{"formula": "MgRuAl", "sg": "Pmmm, no. 47", "xc": "HSE06", "net moment [μB/atom]": 0.14}
{"formula": "Ti2CoH2", "sg": "I4/mmm, no. 139", "xc": "PBEsol", "net moment [μB/atom]": 0.15}
{"formula": "epsilon-Co3N", "case": "(11-20) biaxial strain, ε = -0.75%", "xc": "PBEsol", "net moment [μB/atom]": 0.61}
{"formula": "ZrNb2ReS8", "sg": "P3m1, no. 156", "case": "(0001) biaxial strain, ε = +0.8%", "xc": "LDA", "net moment [μB/atom]": 0.00}
{"formula": "MnNi2", "sg": "C2/m, no. 12", "xc": "r2SCAN", "remark": "not the ground state", "net moment [μB/atom]": 1.68}
{"formula": "L12 Mn3Ge", "xc": "LAK", "net moment [μB/atom]": 2.94, "measured": "Mn3Ge (D0_22, I4/mmm): saturation moment per atom 0.23 μB (298 K, composition Mn3.4Ge)"}
{"formula": "L12 CoPt3", "xc": "TPSS", "net moment [μB/atom]": 0.73, "measured": "saturation moment per atom 0.7 μB"}
{"formula": "Ni3Rh", "sg": "Pm-3m, no. 221", "xc": "optPBE-vdW", "net moment [μB/atom]": 0.65}
{"formula": "gamma′-TiCo3", "case": "(110) biaxial strain, ε = -1.2%", "xc": "r2SCAN", "remark": "doubtful", "net moment [μB/atom]": 0.69}
{"formula": "Mn2Pt3", "sg": "I4/mmm", "xc": "r2SCAN", "remark": "not the ground state", "net moment [μB/atom]": 1.82}
{"formula": "Cs2CuPbF6", "sg": "Fm-3m, no. 225", "xc": "r2SCAN", "net moment [μB/atom]": 0.10}
{"formula": "Mn10PbSi", "sg": "C2/m, no. 12", "xc": "PBEsol", "remark": "doubtful", "net moment [μB/atom]": 0.52}
{"formula": "Co2GaGe", "sg": "Fm-3m, no. 225", "case": "+4.5% (001) biaxial strain, out-of-plane dimension fixed", "xc": "TM", "net moment [μB/atom]": 0.35}
{"formula": "Ti3Zn2Ge", "sg": "P4/mmm, no. 123", "xc": "SOGGA", "net moment [μB/atom]": 0.03}
{"formula": "FeCoSi2", "sg": "P4/mmm, no. 123", "xc": "LDA", "net moment [μB/atom]": 0.16}
{"formula": "MnPt8", "sg": "I4/mmm", "case": "+4.5% shear strain between [100] and [001]", "xc": "r²SCAN+rVV10", "net moment [μB/atom]": 0.58}
{"formula": "CoCuAg8", "sg": "Cmmm, no. 65", "case": "at the lattice parameters of CoCuPt8", "xc": "HSE06", "net moment [μB/atom]": 0.19}
{"formula": "VZr2Se2S4", "sg": "C2/m, no. 12", "xc": "LDA", "net moment [μB/atom]": 0.11}
{"formula": "LaPdMnGe2", "sg": "I-4m2, no. 119", "case": "under 20 GPa", "xc": "BEEF-vdW", "net moment [μB/atom]": 0.70}
{"formula": "TiFe5", "sg": "F-43m, no. 216", "case": "under 5 GPa", "xc": "optB88-vdW", "net moment [μB/atom]": 1.54}
{"formula": "Ti3RhMnCo", "sg": "I4/mmm, no. 139", "xc": "LDA", "net moment [μB/atom]": 0.00}
{"formula": "Hf2CrMn3", "sg": "R-3m, no. 166", "case": "+0.75% strain applied along the [1-100] axis", "xc": "r2SCAN", "remark": "doubtful", "net moment [μB/atom]": 0.59}
{"formula": "TiMnAlGa", "sg": "I4/mmm, no. 139", "xc": "PBEsol", "net moment [μB/atom]": 0.59}
{"formula": "Ba2Ni3S5", "sg": "Cmmm, no. 65", "xc": "optB88-vdW", "net moment [μB/atom]": 0.14}
{"formula": "TbSH", "sg": "P4/nmm", "xc": "WC", "net moment [μB/atom]": 2.00}
{"formula": "CuNiGe3O8", "sg": "Cm", "xc": "HISS", "net moment [μB/atom]": 0.23}
{"formula": "VNi2", "sg": "Cmcm, no. 63", "xc": "r²SCAN+SOC", "net moment [μB/atom]": 0.20}
{"formula": "Co5Al", "sg": "Cmmm", "xc": "PBEsol", "net moment [μB/atom]": 1.08}
{"formula": "PtCoZnGa", "sg": "F-43m", "xc": "r2SCAN", "remark": "not the ground state", "net moment [μB/atom]": 0.33}
{"formula": "LaCoSb2", "sg": "P4/nmm, no. 129", "xc": "r²SCAN+rVV10", "net moment [μB/atom]": 0.31}
{"formula": "L10 NiFe", "xc": "r2SCAN", "net moment [μB/atom]": 1.78, "measured": "Fe0.5Ni0.5 (alloy, Fm-3m): saturation moment per atom 1.69 μB (experimental value quoted from Swartzendruber et al.)"}
{"formula": "Ca2VO4", "sg": "I4/mmm, no. 139", "xc": "r2SCAN", "net moment [μB/atom]": 0.14}